Benchmark for Co2(TeO3)F2 (Pnma)

### Volume
| source | value | notes |
|---|---|---|
| r²SCAN+U | 12.59 Å³/atom | calculated |
| expt. | 12.46 Å³/atom | 293 K, diffraction |